According to MACE-MPA-0 (machine-learned potential), Al<sub>4</sub>AsNP<sub>2</sub> (space group Cm) (remark: without LO-TO splitting) has a highest Γ-point phonon frequency of 598 cm^-1.

At the HSE03 level, Al<sub>2</sub>NiRh (space group Cmmm) (remark: doubtful: it relaxed to a cell whose proportions differ from the given one's by over 8%; without LO-TO splitting) shows a highest Γ-point phonon frequency of 378 cm^-1.

According to PET-OMat-S (machine-learned potential), Y3Pd2Zn (space group P4/mmm) (remark: without LO-TO splitting) has a highest Γ-point phonon frequency of 163 cm^-1.

At the DFT (PBEsol) level, CuSnTiZn (space group Pmmm) (remark: without LO-TO splitting) shows a highest Γ-point phonon frequency of 286 cm^-1.

According to DFT (PBEsol), AlCuNiZr (space group P-3m1) (remark: without LO-TO splitting) has a highest Γ-point phonon frequency of 343 cm^-1.

At the DFT (PBEsol) level, As<sub>4</sub>CdSn<sub>2</sub>Zn (space group I-4) (at 3 GPa) (remark: without LO-TO splitting) shows a highest Γ-point phonon frequency of 246 cm^-1.

According to DFT (PBEsol), PTa (space group I4<sub>1</sub>md) (remark: without LO-TO splitting) has a highest Γ-point phonon frequency of 409 cm^-1. Experimentally, PTa (I41md) has a highest zone-centre phonon of 410.9 cm⁻¹ (non-centrosymmetric body-centred tetragonal (NbAs type), single crystal, 300 K, polarized micro-Raman).

According to DFT (r2SCAN), Si<sub>4</sub>Ti<sub>3</sub>Zr (space group Cm) (-2% uniaxial strain along [100]) (remark: without LO-TO splitting) has a highest Γ-point phonon frequency of 469 cm^-1.

According to DFT (PBEsol), Al<sub>2</sub>CuPt<sub>3</sub> (space group P4/mmm) (remark: without LO-TO splitting) has a highest Γ-point phonon frequency of 330 cm^-1.

According to hybrid DFT (HSE06), Zn2Cd3SSe4 (space group Imm2) (+1.5% biaxial strain in the (001) plane, other dimensions held) (remark: without LO-TO splitting) has a highest Γ-point phonon frequency of 271 cm^-1.

At the DFT (PBEsol) level, ScPo (space group P63/mmc) (remark: doubtful: it relaxed to a cell whose proportions differ from the given one's by over 8%; without LO-TO splitting) shows a highest Γ-point phonon frequency of 203 cm^-1.

According to DFT (r2SCAN), AuGaTe<sub>2</sub> (space group I-42d) (+3.6% uniaxial strain along [110], other dimensions held) (remark: without LO-TO splitting) has a highest Γ-point phonon frequency of 188 cm^-1.

At the DFT (PBEsol) level, Ag<sub>5</sub>Ba<sub>2</sub>S<sub>6</sub>Y (space group C2/m) (remark: without LO-TO splitting) shows a highest Γ-point phonon frequency of 329 cm^-1.

At the vdW-DF3-opt2 level, GeTe2 (space group Pbcn) (+2.25% shear strain between [100] and [001]) (remark: without LO-TO splitting) shows a highest Γ-point phonon frequency of 152 cm^-1.

According to hybrid DFT (HSE06), H<sub>4</sub>Li<sub>2</sub>Mg (space group I4/mmm) (remark: without LO-TO splitting) has a highest Γ-point phonon frequency of 1682 cm^-1.

According to BEEF-vdW, L12 GaPt<sub>3</sub> (remark: without LO-TO splitting) has a highest Γ-point phonon frequency of 178 cm^-1.

At the DFT (r2SCAN) level, trirutile MgO<sub>6</sub>Ta<sub>2</sub> (+0.8% uniaxial strain along [110]) (remark: without LO-TO splitting) shows a highest Γ-point phonon frequency of 885 cm^-1.

At the DFT (PBEsol) level, F<sub>6</sub>MgSn (space group Fm-3m) (at 8 GPa) (remark: without LO-TO splitting) shows a highest Γ-point phonon frequency of 719 cm^-1.

According to DFT (r2SCAN), TiPdGe (space group P-62m) (+1% uniaxial strain along [11-20]) (remark: without LO-TO splitting) has a highest Γ-point phonon frequency of 259 cm^-1.

According to DFT (PBEsol), KNa<sub>2</sub>RbS<sub>2</sub> (space group P4mm) (remark: doubtful: two programs disagree under PBEsol; without LO-TO splitting) has a highest Γ-point phonon frequency of 228 cm^-1.

According to DFT (PBEsol), FrInO<sub>2</sub> (space group I-42d) (+1% uniaxial strain along [100]) (remark: without LO-TO splitting) has a highest Γ-point phonon frequency of 655 cm^-1.

At the DFT (PBEsol) level, chalcopyrite ZnSnAs2 (space group I-42d) (remark: without LO-TO splitting) shows a highest Γ-point phonon frequency of 239 cm^-1.

At the DFT (PBEsol) level, stannite-type CdCu<sub>2</sub>Se<sub>4</sub>Sn (+4.5% uniaxial strain along [001], other dimensions held) (remark: without LO-TO splitting) shows a highest Γ-point phonon frequency of 209 cm^-1.

At the DFT (r2SCAN) level, orthorhombic GaLaO<sub>3</sub> (space group Pnma) (+4.5% shear strain between [001] and [010]) (remark: without LO-TO splitting) shows a highest Γ-point phonon frequency of 709 cm^-1.

At the DFT (PBEsol) level, Ti2CuAg3 (space group P-6m2) (+1.5% biaxial strain in the (11-20) plane, other dimensions held) (remark: without LO-TO splitting) shows a highest Γ-point phonon frequency of 209 cm^-1.

At the MACE-MPA-0 (machine-learned potential) level, B<sub>2</sub>Ta (space group I4<sub>1</sub>/amd) (remark: without LO-TO splitting) shows a highest Γ-point phonon frequency of 727 cm^-1.

According to r²SCAN+D3(BJ), IrLiSe2 (space group R-3m) (on the lattice of LiIrS2) (remark: without LO-TO splitting) has a highest Γ-point phonon frequency of 302 cm^-1.

According to DFT (r2SCAN), HfN<sub>2</sub>Ti<sub>2</sub> (space group Immm) (at 2.5 GPa) (remark: without LO-TO splitting) has a highest Γ-point phonon frequency of 615 cm^-1.

At the DFT (LDA) level, CsGeSbI6 (space group P312) (at 4 GPa) (remark: without LO-TO splitting) shows a highest Γ-point phonon frequency of 190 cm^-1.

At the r²SCAN+D3(BJ) level, Hf<sub>2</sub>Se<sub>6</sub>Sn (space group P-3m1) (+1.5% biaxial strain in the (0001) plane, other dimensions held) (remark: without LO-TO splitting) shows a highest Γ-point phonon frequency of 258 cm^-1.

At the DFT (PBEsol) level, β-Mo<sub>2</sub>O<sub>8</sub>Zr (-0.8% uniaxial strain along [010]) (remark: without LO-TO splitting) shows a highest Γ-point phonon frequency of 1002 cm^-1.

At the DFT (PBEsol) level, AlLi<sub>3</sub>P<sub>2</sub> (space group Ibam) (remark: without LO-TO splitting) shows a highest Γ-point phonon frequency of 515 cm^-1.